Simulation summary

[r2SCAN] S3 Sn1 Zn1 (space group R-3, rhombohedral): reciprocal of the direction-averaged inverse hole effective mass = 0.549 m_e
[HSE06] Al1 Cu2 In1 S1 Se3 (space group P1, triclinic): mean bond length at the Se site for 4-fold coordination = 2.480 angstrom
[r2SCAN] La2 Mg1 O6 Si1 (space group I4/m, tetragonal), +1.2% (001) biaxial strain: E_strain = 3.454 meV per atom, half-trace of the in-plane stress tensor (compression negative) = 4.077 GPa
[r2SCAN] Pd6 Sb1 Sc1 (space group P4/mmm, tetragonal): V/N = 15.9 Å^3/atom
[AFQMC] antimony selenobromide (SbSeBr) (space group P21/m, monoclinic): cohesive energy = 2.727 eV/atom
[HSE06] Ag1 As1 Sr2 (space group R-3m, rhombohedral): E_form = -0.76 eV/atom
[PET-OMAD-S (machine-learned potential)] C2 Ge3 Sn1 (space group P3m1, trigonal): E_form = 0.59 eV/atom
[PET-OMat-S (machine-learned potential)] Fe2 Mn1 Ni3 (space group P2/m, monoclinic): bulk modulus B0 = 119 GPa
[r2SCAN] Sr2PbO4-type cadmium orthostannate, under uniaxial strain of +2.25% in the [001] direction: lattice parameter along the a axis = 5.572 angstrom, cell length b = 9.823 angstrom, unit-cell edge length c = 3.272 angstrom, crystal density = 7.558 g/cc, nearest-neighbor distance averaged over all atoms = 2.130 angstrom, minimum first-shell coordination distance d_min of O = 2.042 angstrom [lab value: Cd2SnO4 (Pbam): a = 5.546, b = 9.888, c = 3.193 Å (diffraction, on the paper's own axes)]
[TASK] Cd2 P3 Sb1 Sn2 (space group C2, monoclinic): reciprocal of the direction-averaged inverse hole effective mass = 0.165 m_e
[LDA] Co5 Ta1 (space group Cmmm, orthorhombic), fixed TaRh5 cell: density of states within about 0.2 eV of the Fermi energy = 1.393 states/eV per atom, electron spin polarization in an energy window around EF = -60.72 %, largest local spin magnetic moment μ_spin = 1.436 μB
[r2SCAN] Ba1 In1 O8 Rh3 Sr1 (space group R3m, rhombohedral): effective mass of electrons = 1.25 m_e
[PBEsol] As1 Nb1 O4 (space group I41/a, tetragonal): V/N = 11.0 Å^3/atom
[r2SCAN] Mg3 O4 Zn1 (space group Pm-3m, cubic), under an applied pressure of 10 GPa: lattice parameter along the a axis = 4.147 angstrom, crystal density = 4.708 g/cc, nearest-neighbor distance averaged over all atoms = 2.074 angstrom, minimum first-shell coordination distance d_min of Mg = 2.074 angstrom, longest center-to-vertex distance in the Mg coordination polyhedron = 2.074 angstrom, volume change = -4.958 %
[OFR2] Nb1 Si1 Ta2 (space group Ama2, orthorhombic): density of states within about 0.2 eV of the Fermi energy = 1.101 states/eV per atom
[r2SCAN] As1 Rh1 Se1 (space group P213, cubic), under an applied pressure of 20 GPa: theoretical minimum direct energy gap = 1.702 eV
[PET-OMat-S (machine-learned potential)] Al1 Ba2 Zn1 (space group P4/mmm, tetragonal): arithmetic mean of the Voigt and Reuss shear moduli = 13.60 GPa, Young's modulus (Voigt–Reuss–Hill average) = 33.73 GPa, C11 = 43.56 GPa, C12 = 4.52 GPa, C13 = 16.33 GPa, C33 = 33.25 GPa
[HSE06] Ag1 Al2 Sc3 Se8 (space group R3m, rhombohedral): V/N = 23.9 Å^3/atom
[PET-MAD-S 1.6 (machine-learned potential)] Al1 Mo1 Nb1 Ti3 (space group I4/mmm, tetragonal): arithmetic mean of the Voigt and Reuss shear moduli = 19.56 GPa, Young's modulus (Voigt–Reuss–Hill average) = 55.81 GPa, C11 = 181.9 GPa, C12 = 91.09 GPa, C13 = 106.0 GPa, C33 = 173.5 GPa
[BLYP] Ni2 Sr1 Zn3 (space group P6/mmm, hexagonal): density of states within about 0.2 eV of the Fermi energy = 0.544 states/eV per atom
[BLYP] AgAlTe2 (space group I-42d), -1.6% uniaxial strain along [110]: theoretical band gap = 1.20 eV [lab value: unstrained AgAlTe2 (chalcopyrite, I-42d): band gap 2.2 eV]
[PBEsol] Ti3Ir2ZnGaAl2 (space group Amm2): elastic Debye temperature θD = 411.6 K
[PBEsol+SOC] As2 B5 N3 (space group Imm2, orthorhombic), fixed B5N3P2 cell: density of states within about 0.2 eV of the Fermi energy = 0.040 states/eV per atom
[PBEsol] InAl3SbAs3 (space group P3m1): effective mass of electrons = 0.08 m_e
[RS-DDH] wurtzite AlAs (space group P63mc), +1.2% uniaxial strain along [0001]: theoretical minimum direct energy gap = 2.511 eV [lab value: unstrained AlAs (zincblende, F-43m): smallest direct gap 3.14 eV (300 K, transmission)]
[HSE06] Sb1 Te2 (space group C2/m, monoclinic), fixed AsTe2 cell: density of states within about 0.2 eV of the Fermi energy = 0.364 states/eV per atom
[HSE06] Al1 In3 N5 Sc1 (space group R3m, rhombohedral), +3% axial strain along [1-100] at fixed cross-section: softest optical mode frequency at q = 0 (negative if unstable) = 59.54 1/cm
[PBEsol] Mg1 Se4 Zn3 (space group P-43m, cubic): polycrystalline P-wave velocity = 4.397 km/s, transverse elastic wave velocity in the polycrystal = 2.235 km/s, elastic Debye temperature θD = 261.0 K
[optB88-vdW] NiAs-type AlP (space group P63/mmc), at 2 GPa: V/N = 16.1 Å^3/atom
[r2SCAN] BaLaPt2Bi2 (space group P-3m1) (remark: without LO-TO splitting): highest phonon wavenumber at q = 0 (without LO–TO splitting) = 141 1/cm
[r2SCAN+D3(BJ)-ATM] Al1 As6 Ga2 In3 (space group Pmm2, orthorhombic): effective mass of electrons = 0.05 m_e
[PET-OMAD-S (machine-learned potential)] BaCdO2 (space group R-3m): V/N = 16.3 Å^3/atom [lab value: BaCdO2 (Pnma): volume 16.86 Å³/atom (diffraction)]